{"compound": "NaBrF2", "space_group": "R-3m", "method": "DFT-PBEsol", "volume [Å³ per atom]": 18}
{"compound": "HfNi6Ge6", "space_group": "P6/mmm", "system": "-0.75% biaxial strain in the (0001) plane", "method": "DFT (r2SCAN)", "density of states within about 0.4 eV of the Fermi level [states/eV per atom]": 0.552, "energy relative to the unstrained cell [meV/atom]": 1.449, "mean in-plane stress, positive in tension [GPa]": -2.418}
{"compound": "rhombohedral FLuO", "space_group": "R-3m", "system": "on the lattice of TbOF", "method": "DFT-PBEsol", "mean electron mass [electron masses]": 0.39}
{"compound": "tetragonal BeGe2N4Zn", "space_group": "I-42m", "method": "DFT (r2SCAN)", "theoretical band gap [eV]": 2.6}
{"compound": "hexagonal Al3CuTi2", "space_group": "P63/mmc", "system": "+1.2% shear strain between [11-20] and [0001]", "method": "PET-OMat-S (machine-learned potential)", "energy relative to the unstrained cell [meV/atom]": 0.533, "shear stress [GPa]": 0.933}
{"compound": "cubic GePt7", "space_group": "Fm-3m", "system": "+1% uniaxial strain along [110]", "method": "DFT-PBEsol", "density of states within about 0.2 eV of the Fermi level [states/eV per atom]": 1.075, "energy relative to the unstrained cell [meV/atom]": 0.542, "uniaxial stress, positive in tension [GPa]": 1.367}
{"compound": "WCo3", "space_group": "R-3m", "method": "DFT-PBEsol", "density of states within about 0.4 eV of the Fermi level [states/eV per atom]": 0.838, "spin polarisation near the Fermi level [%]": -4.72, "largest spin moment on one atom [μB]": 0.277}
{"compound": "trigonal HgMg5S4Se2", "space_group": "P3m1", "method": "WC", "hole mass (harmonic mean over directions) [m_e]": 0.446}
{"compound": "orthorhombic CoCu3", "space_group": "Cmcm", "system": "spins up-up-down-down", "method": "DFT (LDA)", "density of states within about 0.4 eV of the Fermi level [states/eV per atom]": 0.943, "largest spin moment on one atom [μB]": 1.094, "energy relative to the parallel start [meV per Co atom]": 106.8}
{"compound": "orthorhombic Ca2Pb4PdPt", "space_group": "Amm2", "method": "MS1", "remark": "doubtful: it includes the strain energy of another functional's geometry", "energy of formation [eV per atom]": -0.6}
{"compound": "HfBr2I2", "space_group": "Cmmm", "system": "on the lattice of PtBr2I2", "method": "rev-vdW-DF2", "theoretical band gap [eV]": 0.7}
{"compound": "orthorhombic CoNiSn8", "space_group": "C222", "method": "DFT (r2SCAN)", "density of states within about 0.2 eV of the Fermi level [states/eV per atom]": 0.397}
{"compound": "triclinic C6H6BIO2", "space_group": "P-1", "system": "at 1 GPa", "method": "DFT (r2SCAN)", "hole mass (harmonic mean over directions) [m_e]": 2.986}
{"compound": "AuPb", "space_group": "P63/mmc", "system": "on the lattice of AuSn", "method": "optB88-vdW", "elastic constant C13 [GPa]": 76.40, "elastic constant C33 [GPa]": 130.6, "elastic constant C44 [GPa]": 34.00, "Poisson's ratio (Hill average)": 0.411}
{"compound": "tetragonal CO2", "space_group": "P42/mnm", "system": "at 0.5 GPa", "measured": "CO2 (Pa-3) at ambient pressure: volume 14.82 Å³/atom (150 K, diffraction)", "method": "HSE06+D3", "remark": "doubtful: two programs disagree under rVV10", "volume [Å³ per atom]": 14}
{"compound": "orthorhombic GaInO4Sr", "space_group": "Imma", "method": "DFT (r2SCAN)", "volume [Å³ per atom]": 14}
{"compound": "tetragonal Ge3O8Sn5", "space_group": "P4mm", "system": "-0.75% biaxial strain in the (001) plane", "method": "rev-vdW-DF2", "hole mass (harmonic mean over directions) [m_e]": 2.125, "energy relative to the unstrained cell [meV/atom]": 1.202, "mean in-plane stress, positive in tension [GPa]": -1.372}
{"compound": "monoclinic Cd3Mg2STe4", "space_group": "Cm", "method": "PBEsol+D3(BJ)", "mean electron mass [electron masses]": 0.12}
{"compound": "MnCu4S5", "space_group": "I-4", "method": "hybrid DFT (HSE06)", "net moment [μB per atom]": 0.1}
{"compound": "Mo3Mn2", "space_group": "P4/mmm", "method": "DFT-PBEsol", "density of states within about 0.2 eV of the Fermi level [states/eV per atom]": 1.293, "spin polarisation near the Fermi level [%]": 41.75, "largest spin moment on one atom [μB]": 1.033}
{"compound": "tetragonal Bi2HfMgTi2", "space_group": "I4mm", "method": "vdW-DF-C09", "volume [Å³ per atom]": 22}
{"compound": "cubic GeMg6O8", "space_group": "Fm-3m", "method": "MACE-MPA-0 (machine-learned potential)", "energy of formation [eV per atom]": -2.6}
{"compound": "LiAlSnPbO6", "space_group": "R3", "method": "DFT-PBEsol", "energy of formation [eV per atom]": -1.9}
{"compound": "orthorhombic As2BeSi", "space_group": "Amm2", "method": "PET-OMat-S (machine-learned potential)", "bulk modulus [GPa]": 72}